Within DFT (r2SCAN), FeMn4Ta5 [P4/mmm, #123] is found to have a volume of 14.1 Å³/atom.

Within SevenNet-l3i5 (machine-learned potential), Ti3TaNb [C2/m] is found to have a volume of 17.6 Å³/atom.

RbNa2Bi [Fm-3m] was studied in hybrid DFT (HSE06), where its volume equals 32.4 Å³/atom.

KLaS2 [R-3m, #166] was studied in DFT (PBEsol), where its volume equals 28.2 Å³/atom. In the lab, KLaS2 (R-3m) shows a volume of 28.79 Å³/atom (300 K, diffraction).